DFT results

Th3Hg2C (Pmmn) was studied in anisotropic Eliashberg theory in PBEsol, where its T_c (aniso. Eliashberg) equals 0.6 K.
Within anisotropic Eliashberg theory in PBEsol, cubic YZr3N4 (Pm-3m, No. 221) is found to have a T_c (aniso. Eliashberg) of 5.5 K.
tetragonal CoIn3 (P42/mnm, No. 136) was studied in anisotropic Eliashberg theory in PBEsol, where its T_c (aniso. Eliashberg) equals 0.0 K.
Within anisotropic Eliashberg theory in PBEsol, orthorhombic BaCd4Ge2 (Cmmm, No. 65) is found to have a T_c (aniso. Eliashberg) of 0.2 K.
Within anisotropic Eliashberg theory in PBEsol, monoclinic Lu5SbTe5 (C2/m, No. 12) is found to have a T_c (aniso. Eliashberg) of 0.0 K.
As measured, La3S4 (I-43d) has a superconducting temperature of 8.25 K (by two different methods). Th3P4-type La3S4 was studied in anisotropic Eliashberg theory in PBEsol, where its T_c (aniso. Eliashberg) equals 13.7 K.
Within anisotropic Eliashberg theory in PBEsol, monoclinic TiNb5C5 (C2/m, No. 12) is found to have a T_c (aniso. Eliashberg) of 0.9 K.
Hf3Si2 (P4/mbm) was studied in anisotropic Eliashberg theory in PBEsol, where its T_c (aniso. Eliashberg) equals 0.3 K.
In the lab, YB2C2 (P4/mbm) shows a superconducting temperature of 1 K (by heat capacity, on a textured polycrystal). Within anisotropic Eliashberg theory in PBEsol, tetragonal YB2C2 (P4/mbm, No. 127) is found to have a T_c (aniso. Eliashberg) of 1.1 K.
As measured, Sn4As3 (R-3m) has a superconducting temperature of 1.2 K (laitakarite type). Within anisotropic Eliashberg theory in PBEsol, rhombohedral Sn4As3 (R-3m, No. 166) is found to have a T_c (aniso. Eliashberg) of 0.4 K.
trigonal Y4P2Cl3 (P-3m1, No. 164) was studied in anisotropic Eliashberg theory in PBEsol, where its T_c (aniso. Eliashberg) equals 1.2 K.
In experiments on HfN (Fm-3m), the superconducting temperature is 6.6 K (cubic, combustion-synthesized powder). Within anisotropic Eliashberg theory in PBEsol, rock-salt HfN is found to have a T_c (aniso. Eliashberg) of 7.7 K.